Task: estimate the AM05+U result for CuZnHgBTe4 [#82].
Answer: harmonic average of the effective mass of holes over crystal directions 0.154 m_e

Task: estimate the r2SCAN result for CePdSb [#194].
Answer: ΔHf -1.20 eV per atom

Q: What does Stillinger-Weber (force field) give for Hg4SSe2Te [#115] (remark: without LO-TO splitting)?
A: The top zone-centre optical mode is 333 1/cm.

Q: What does PET-OMAD-S (machine-learned potential) give for La2YGe [#123] (remark: without LO-TO splitting)?
A: The top zone-centre optical mode is 166 1/cm.

Task: estimate the BEEF-vdW result for Ta2CoAl3 [#166] (at 7.5 gigapascals).
Answer: electronic density of states near the Fermi level (within about 0.2 eV) 0.784 states/eV per atom

Q: What does PBEsol give for NaZn2AlS4 [I-42m] (remark: without LO-TO splitting)?
A: The top zone-centre optical mode is 441 1/cm.

Q: What does MS0 give for K3RbGe2As4 [Cm] (+1% uniaxial strain along [100])?
A: The calculated band-gap energy is 1.32 eV.

Q: What does r2SCAN give for Mg2CdZnTe3Se [Pmm2]?
A: The D_calc is 4.622 g cm⁻³, the mean distance to the closest neighbouring atom is 2.651 Å, the unit cell dimension a is 4.422 Å, the unit-cell parameter b is 8.981 Å, the c-axis length is 6.224 Å and the average distance from Te to its 4 nearest neighbors is 2.772 Å.

Task: estimate the LAK result for TiOsIn2 [#216].
Answer: V/N 18.3 Å³/atom

Q: What does r2SCAN give for MgAgAl4 [#12]?
A: The lowest optical phonon frequency at Γ (imaginary shown as negative) is 84.34 1/cm.

Task: estimate the PBEsol result for Mg2Cd2ZnTe5 [#160] (under +3.38% shear between [0001] and [1-100]) (remark: doubtful).
Answer: average ε∞ 7.507 and long-wavelength refractive index n∞ averaged over polarisation directions 2.740

Q: What does r2SCAN-L give for ZrPtGe [#216] (-3% biaxial strain parallel to (001))?
A: The V/N is 19.4 Å³/atom.
As measured, unstrained ZrPtGe (Pnma) has a volume of 16.91 Å³/atom (295 K, diffraction).